Simulation summary

ordered Ge1.5Sn1.5N4 [P-6], +2.4% biaxial (0001) strain at constant perpendicular cell length by HSE06@PBE => calculated E_gap 1.3 eV
ordered Ta0.8Nb0.2N [Amm2] by PBE => calculated E_gap 0.0 eV
InLiO2 [R-3m], ε_[0001] = -1.5%, uniaxial by PBE+D3(BJ) => calculated E_gap 2.2 eV; vs experiment: unstrained InLiO2 (tetragonal, I41/amd): band gap 4.0 eV (powder, UV-vis diffuse reflectance)
IrCoSi2 [P21], +0.5% biaxial strain in the (001) plane by PBEsol => calculated E_gap 0.0 eV
2H-GaAgO2 [P6_3/mmc] by r2SCANh => calculated E_gap 1.7 eV; vs experiment: GaAgO2 (β, cristobalite type): band gap 2.18 eV
BiCsF6 [R-3], +0.5% (0001) biaxial strain by PBE => calculated E_gap 2.9 eV
Sc2YN3 [P-3m1], +1.6% axial strain along [1-100] at fixed cross-section by PBEsol => calculated E_gap 0.0 eV
willemite-II Si3N4 [I-43d] by PBEsol+D3 => calculated E_gap 3.9 eV; vs experiment: Si3N4 (amorphous): band gap 5.0 eV (298 K)
SnPbCs4Se6 [Cm], +1% (001) biaxial strain by LDA => calculated E_gap 0.8 eV
HfAl2PbO6 [I-42m] by HSE06@PBE => calculated E_gap 3.7 eV
YSc4N5 [I4/mmm] by LAK => calculated E_gap 0.5 eV
In4TeSe2S [P3m1] by PBEsol0 => calculated E_gap 1.5 eV